| Compound | Space group | System | Method | Result | experiment |
|---|---|---|---|---|---|
| orthorhombic TiSi2O6 | C222, No. 21 | +1% biaxial strain parallel to (001) | PBE | strain energy per atom 0.959 meV atom⁻¹; direction-averaged in-plane stress σ_ip (positive for tension) 1.067 GPa | - |
| B3 aluminum phosphide | - | [110], [001] shear strain component = +1.5% | PBE+D3 | hole conductivity effective mass (directional harmonic mean) 0.349 m0 | - |
| trigonal ZrTiS2Se2 | P3m1, No. 156 | - | PBE+D3(BJ) | wavenumber of the lowest-lying optical phonon at the Brillouin zone centre (negative if imaginary) 36.77 cm-1 | - |
| tetragonal RuAl3Cu2 | P4mm, No. 99 | under an applied pressure of 1.5 GPa | SCAN | average DOS within approximately ±0.2 eV of the Fermi level 0.540 states/eV per atom | - |
| trigonal Sn5Ge7 | P3, No. 143 | - | PET-OMat-S (machine-learned potential) | volume 29.0 A^3/atom | - |
| trigonal Y2InN3 | P-3m1, No. 164 | under an applied pressure of 5 GPa | r2SCAN | wavenumber of the lowest-lying optical phonon at the Brillouin zone centre (negative if imaginary) 104.8 cm-1; direction-averaged optical dielectric constant 7.891 | - |
| tetragonal PbWO4 (lead tungstate) | I41/amd, No. 141 | - | PET-MAD-S 1.6 (machine-learned potential) | B_0 69 GPa | PbWO4 (I41/a): bulk modulus 64 GPa (single crystal, high-pressure single-crystal X-ray diffraction) |
| SnSi2C3 | I-4m2 | +1.2% biaxial strain in the (001) plane | HSE06@PBE | computed minimum vertical band gap 2.621 eV | - |
| monoclinic HfZr2N3 | P2/m, No. 10 | - | PBE | average DOS within approximately ±0.4 eV of the Fermi level 0.322 states/eV per atom | - |
| trigonal AuInSn2 | P-3m1, No. 164 | - | LDA | computed energy band gap 0.00 eV | - |
| cubic RbLiTa2O6 | Fm-3m, No. 225 | lattice parameters set to CsLiTa2O6 values | HSE06@PBE | computed minimum vertical band gap 3.918 eV | - |
| face-centered cubic platinum | - | - | r2SCAN | average DOS within approximately ±0.2 eV of the Fermi level 1.749 states/eV per atom; mean Fermi velocity ⟨v_F⟩ 4.360 10⁵ m/s | - |
| trigonal HfNbTiN3 | P3m1, No. 156 | - | PBEsol | density 9.613 g cm⁻³; mean NN distance 2.164 angstrom; a 3.091 angstrom; lattice parameter c 7.543 angstrom; ⟨d⟩ from the Nb site to its 6 NNs 2.207 angstrom | - |
| TaWS2Se2 | - | 2D form | PET-OMat-S (machine-learned potential) | enthalpy of formation -0.82 eV/atom | - |
| monoclinic Al5Co2MnPtAu | Pm, No. 6 | - | PBEsol | total magnetic moment per atom 0.13 μB/atom | - |
| cubic Zr3VC4 | Pm-3m, No. 221 | +2% biaxial strain parallel to (110) | PBE | average DOS within approximately ±0.2 eV of the Fermi level 0.368 states/eV per atom | - |